| crystal | space group | case | functional | remark | result | experiment |
|---|---|---|---|---|---|---|
| (1 1 0)-oriented CaF2-type nickel disilicide surface | - | t$_{film}$ = 7.6 Å | MACE-MPA-0 (machine-learned potential) | - | surface energy 1.16 J/m2 | - |
| Nb2AsP | Imm2 | (010) surface, 5.1 Å film | DFT-PBEsol | - | surface energy 2.79 J/m2 | - |
| PtCo2Si6 | Immm | (001) surface, 17.3 Å film | DFT-r2SCAN | - | density of states within about 0.2 eV of the Fermi level 0.349 states/eV per atom | - |
| Ni$_{3}$Cu$_{2}$Al$_{5}$ | No. 12 | - | WC | - | density of states within about 0.4 eV of the Fermi level 0.345 states/eV per atom | - |
| Al$_{2}$GaYO$_{6}$ | No. 155 | - | DFT-PBEsol | doubtful: the cell and its end members may not have kept one structure | energy of mixing from YAlO3 and GaAlO3 in the R-3c structure 69.06 meV/atom | - |
| TiZr$_{2}$Se$_{6}$ | - | two-dimensional crystal | DFT-PBE | - | ionization energy 5.43 eV | - |
| ordered Sn$_{0.5}$Si$_{1.5}$GeC | No. 156 | substitutional Ga impurity at the Sn site (GaSn), 1 in every 4 substituted | DFT-r2SCAN | - | density of states within about 0.4 eV of the Fermi level 0.094 states/eV per atom | - |
| vacancy-ordered double perovskite Cs2PtBr6 | Fm-3m | (110) surface, 11.7 Å film | DFT-PBE | - | electron affinity 4.91 eV | - |
| MgTe (magnesium telluride) | - | (110) thin film, ~12 Å thick, outermost Te replaced by S | DFT (LDA) | - | computed band gap 0.42 eV | - |
| Ga2Al2N3As | Pm | neutral N vacancy (site 1 of 3), 32-atom cell | DFT-PBEsol | - | density of states within about 0.4 eV of the Fermi level 0.120 states/eV per atom | - |
| Ta$_{2}$O$_{5}$ (tantalum pentoxide) | No. 65 | (1 1 0) surface plane, t$_{film}$ = 7.4 Å | DFT-PBEsol | - | ionization energy 6.66 eV | - |
| (1 0 0)-oriented ordered PbS$_{0.8}$Se$_{0.2}$ surface | No. 12 | t$_{film}$ = 12.3 Å | PW91 | - | ionization energy 4.85 eV | - |
| zinc-blende BP | F-43m | (110) surface, 6.4 Å film | DFT-PBEsol | - | computed band gap 0.53 eV | bulk BP (F-43m): band gap 2.2 eV (powder, optical spectroscopy) |
| (1 0 0)-oriented Mg$_{6}$SiSnGe surface | No. 44 | t$_{film}$ = 4.6 Å | DFT-PBEsol | - | computed smallest direct gap 0.462 eV | - |
| (1 0 0)-oriented eta2-CuAl surface | - | t$_{film}$ = 11.0 Å | WC | - | density of states within about 0.2 eV of the Fermi level 0.333 states/eV per atom | - |
| Hf$_{3}$CN$_{2}$ | No. 15 | - | DFT-PBE | doubtful | density of states within about 0.4 eV of the Fermi level 0.229 states/eV per atom | - |
| orthorhombic BaCl2 | Pnma | (001) surface, 14.0 Å film | rev-vdW-DF2 | - | electron affinity 1.94 eV | - |
| GaAlSb2 | P3m1 | Ge substituting for Sb (site 5 of 6), 1 in 18 | DFT-PBEsol | - | lattice constant a 4.304 Å; lattice constant c 21.38 Å; mean distance from the doped site to its 4 nearest neighbours 2.465 Å; change in volume per atom -1.216 % | - |
| ordered MoS$_{1.25}$Se$_{0.75}$ | No. 6 | neutral Se-on-S antisite defect (SeS) (site 1 of 5), 24-atom supercell | DFT-HSE06 | - | computed widest gap near the Fermi level 1.174 eV; computed gap between filled and empty levels 1.174 eV | - |
| (1 0 0)-oriented ordered Ge$_{0.2}$Si$_{0.8}$ surface | No. 12 | film thickness: 11.3 Å, termination: H | DFT (LDA) | - | electron affinity 3.66 eV | - |
| wurtzite AlP | P63mc | (11-20) surface, 5.8 Å film | PBEsol+D3(BJ) | - | electron affinity 4.39 eV | - |
| ordered Hf$_{0.5}$Zr$_{0.5}$N | No. 141 | neutral missing Zr atom (VZr), supercell size: 32 atoms, reference: pure elements | DFT-PBE | doubtful: it includes the strain energy of another functional's geometry | defect formation energy 2.30 eV | - |
| ordered In$_{0.25}$Ga$_{0.75}$Se$_{0.75}$S$_{0.25}$ | No. 156 | neutral interstitial In ($\mathrm{In_{i}}$), supercell size: 32 atoms, reference: pure elements | optB86b-vdW | doubtful: it includes the strain energy of another functional's geometry | defect formation energy 1.78 eV | - |
| moganite (silica) | No. 15 | - | TPSS | - | computed band gap 6.22 eV | SiO2 (amorphous): band gap 8.8 eV (photoconductivity threshold taken as the gap) |
| Al$_{2}$NbTi$_{4}$C$_{3}$ | No. 160 | - | PET-MAD-S 1.6 (machine-learned potential) | - | bulk modulus 157 GPa | - |
| Cu$_{2}$Pt | No. 139 | - | DFT (LDA) | doubtful: it includes the strain energy of another functional's geometry | energy of formation -0.09 eV/atom | - |
| (0 0 1)-oriented Fe$_{3}$Mn$_{2}$ surface | No. 12 | t$_{film}$ = 13.3 Å | DFT-PBEsol | - | mean distance to the nearest neighbour 2.387 Å; distance between the film's outermost nuclei 12.42 Å; shortest distance between two atoms 2.369 Å | - |
| HfSnPb$_{2}$O$_{6}$ | No. 99 | - | MACE-MPA-0 (machine-learned potential) | - | volume 14.4 Å³/atom | - |
| AlIn$_{2}$P$_{2}$As | No. 156 | neutral missing In atom (VIn) (next to 1 As and 3 P), 24-atom supercell | r2SCAN0 | - | computed gap between filled and empty levels 0.000 eV | - |
| Pb3C2Ge | P3m1 | - | DFT (LDA) | - | density of states within about 0.2 eV of the Fermi level 0.241 states/eV per atom | - |
| Ti2SiGe | P-6m2 | - | DFT-PBEsol | without LO-TO splitting | top optical phonon 410 cm-1 | - |
| ZrHf$_{2}$C$_{3}$ | No. 10 | substitutional B impurity at the C site (BC) (site 1 of 4), 16.7% B doping | DFT-PBE | - | density of states within about 0.4 eV of the Fermi level 0.222 states/eV per atom | - |